{"compound": "half-Heusler TiNiSi", "method": "RPBE", "hole mass (harmonic mean over directions) [m_e]": 1.133}
{"compound": "ZrC", "space_group": "P63mc", "expt.": "ZrC (B1, Fm-3m): formation enthalpy = -196.6 kJ/mol, or -1.019 eV/atom (298 K)", "method": "MACE-MPA-0 (machine-learned potential)", "energy of formation [eV/atom]": -0.36}
{"compound": "TaNbC", "space_group": "P3m1, trigonal", "method": "DFT (PBEsol)", "remark": "doubtful: it includes the strain energy of another functional's geometry", "energy of formation [eV/atom]": -0.61}
{"compound": "Ru4CuNi", "space_group": "P-3m1, trigonal", "system": "m/n superlattice, m = 1, n = 1", "method": "r2SCAN meta-GGA", "density of states within about 0.4 eV of the Fermi level [states/eV per atom]": 1.128}
{"compound": "tungsten mononitride", "space_group": "P63/mmc, hexagonal", "expt.": "WN (P-6m2): volume = 10.23 Å³/atom (diffraction)", "method": "r2SCAN meta-GGA", "volume [Å³/atom]": 10.1}
{"compound": "Th2P2SeS", "space_group": "P4mm", "system": "1 + 1 superlattice", "method": "MACE-MPA-0 (machine-learned potential)", "energy of formation [eV/atom]": -1.49}
{"compound": "Sc4AlGaN6", "space_group": "Pmmm", "system": "1 + 1 superlattice", "method": "DFT (PBE)", "energy of formation [eV/atom]": -1.40}
{"compound": "TiMoSe4", "space_group": "P-6m2, hexagonal", "method": "rev-vdW-DF2", "energy of formation [eV/atom]": -0.84}
{"compound": "GeS2", "space_group": "Ibam", "expt.": "GeS2 (amorphous): optical gap = 3.07 eV (298 K, Tauc gap)", "method": "HSE06@PBE", "computed band gap [eV]": 2.99}
{"compound": "ordered HfNI0.5Br0.5", "system": "atomically thin sheet, two monolayers stacked with a 180° twist, iodine above nitrogen", "method": "PET-MAD-S 1.6+D3(BJ) (machine-learned potential)", "binding energy of the two layers [J/m²]": 0.337}
{"compound": "Ag2CuSn", "space_group": "Pm, monoclinic", "method": "DFT-LDA", "remark": "doubtful: it includes the strain energy of another functional's geometry", "energy of formation [eV/atom]": 0.02}
{"compound": "AuAgInSn", "space_group": "Pmm2", "system": "1 + 1 superlattice", "method": "PBE+D3(BJ)", "remark": "doubtful: it includes the strain energy of another functional's geometry", "energy of formation [eV/atom]": -0.06}
{"compound": "CsLuSe2", "space_group": "R-3m, rhombohedral", "method": "DFT (PBEsol)", "mean electron mass [m_e]": 0.41}
{"compound": "WGeSi", "space_group": "Cmcm", "method": "PET-OMat-S (machine-learned potential)", "volume [Å³/atom]": 14.5}
{"compound": "magnesium arsenide", "space_group": "Pn-3m, cubic", "expt.": "Mg3As2 (cubic, Ia-3): band gap = 2.6 eV", "method": "HSE06 hybrid DFT", "computed band gap [eV]": 1.45}
{"compound": "PtNiSe2", "system": "atomically thin sheet, 180°-twisted bilayer, Se-on-Se stacking", "method": "DFT-LDA", "density of states within about 0.2 eV of the Fermi level [states/eV per atom]": 0.518}